DFT results

Ca1 Mn1 O7 P2 (P-1, #2)
functional: r²SCAN+U
degree of spin polarisation of a current flowing in the best direction: 0.0 %
largest altermagnetic splitting between spin-up and spin-down bands: 0.00 eV
avg. altermagnetic splitting ΔE_avg: 0.000 eV

K2 Ru1 Se2 (Immm, #71)
functional: r2SCAN
theoretical density: 4.02 g/cm^3
energy above the lowest-energy combination of other phases: 178 meV per atom
cohesive energy per atom: 3.37 eV per atom

Cu2 S7 Sr10 (P-3m1, #164), spin polarisation off
functional: r2SCAN
ΔEf: -1.81 eV per atom

Ba1 Cr1 Se1 Te1 (P21/m, #11)
functional: PBE
ΔEf: -1.01 eV per atom

Ba1 Sb1 Zn1 (P4/nmm, #129)
functional: r2SCAN
cell volume per atom: 30.9 Å3/atom

Ag1 F3 (P6122, #178)
functional: r2SCAN
ΔEf: -1.14 eV per atom

Al2 Se4 Zn1 (Amm2, #38), compare: structure
functional: PBEsol
GGA-PBEsol atomic volume: 23.58 Å3/atom
energy of formation ΔEf (GGA-PBEsol): -0.754 eV per atom
experimental value: Al2 Se4 Zn1 (I-4): volume = 23.58 Å³/atom (diffraction)

Fe1 La1 N2 Sr1 (P4/nmm, #129)
functional: r2SCAN
maximum local magnetic moment: 2.26 Bohr magnetons
magnetization: 0.00 T
unsigned degree of spin polarisation at EF: 0.0 %
lowest energy among non-FM spin configurations, referenced to FM: -20 meV per magnetic atom

Cs3 S3 Sb1 (R3m, #160)
functional: G0W0 with the Bethe-Salpeter equation (from r²SCAN)
calculated Eg^opt (G0W0+BSE): 3.30 eV
G0W0-BSE energy of the first direct exciton: 3.37 eV
calculated exciton binding energy included in the optical gap: 1.06 eV

Te (I41/amd, #141)
functional: PBE
ΔEf: 0.22 eV per atom
experimental value: Te (amorphous): formation enthalpy = 2.7 kcal/mol (298 K, relative to crystalline Te)

Br4 Cr1 Tl2 (P4/mmm, #123)
functional: r²SCAN+U+rVV10
maximum local magnetic moment: 3.51 Bohr magnetons
magnetization: 0.00 T
lowest energy among non-FM spin configurations, referenced to FM: -19 meV per magnetic atom

La2GaGe2 (Cmcm)
functional: PBE
theoretical density: 6.52 g/cm^3
energy above the lowest-energy combination of other phases: 31 meV per atom
cohesive energy per atom: 4.48 eV per atom
electronic density of states at the Fermi level N(EF): 0.57 per eV per atom

LiBaTaSe4 (I-4)
functional: PBE
energy above the lowest-energy combination of other phases: 16 meV per atom

Cr2 O6 Ru1 (P42/mnm, #136)
functional: PBE
ΔEf: -1.59 eV per atom

B2 O1 Ti3 (Cmmm, #65)
functional: PBE
ΔEf: -1.43 eV per atom

Li5GaSe4 (I-42m)
functional: HSEsol
calculated Eg: 3.73 eV
experimental value: Li5GaSe4 (monoclinic Li5GaS4-type, P21/m): band gap = 3.2 eV (powder, diffuse reflectance spectroscopy)